Computed values

formula & symmetry & system & method & result & lab value \\
\hline
tetragonal BaNi2As2 & I4/mmm & - & PBEsol & lattice constant a 4.077 angstrom; lattice parameter c 11.71 angstrom; ρ 6.901 g/cc; mean distance to the closest neighbouring atom 2.545 angstrom; smallest interatomic separation 2.333 angstrom & a = 4.144, c = 11.656 Å (single crystal, 250 K, single-crystal X-ray diffraction) \\
base-centered orthorhombic (BCO) NiTi & - & - & LDA & lattice constant a 2.844 angstrom; length of lattice vector b 9.201 angstrom; lattice parameter c 3.929 angstrom; ρ 6.885 g/cc; mean distance to the closest neighbouring atom 2.483 angstrom; smallest interatomic separation 2.483 angstrom & NiTi (high-temperature phase, Pm-3m): density = 6.45 g/cm³ (Nitinol, near-equiatomic) \\
Zn$_3$SSe$_2$ & P3m1, No. 156 & S-site Cl, 1 in 4 & r²SCAN & lattice constant a 3.987 angstrom; lattice parameter c 9.714 angstrom; mean distance between the dopant and its 4 nearest neighbours 2.585 angstrom; change in average atomic volume 2.966 % & - \\
WMo$_2$ & Fmmm, No. 69 & - & PBEsol & lattice constant a 3.135 angstrom; length of lattice vector b 4.443 angstrom; lattice parameter c 13.29 angstrom; ρ 13.49 g/cc; mean distance to the closest neighbouring atom 2.709 angstrom; smallest interatomic separation 2.704 angstrom & - \\